Ni(H2PO2)2·6H2O (C2/c): theory against experiment

Volume: calculated: r2SCAN+rVV10 8.56 Å³/atom | lab: 9.18 Å³/atom (293 K, diffraction)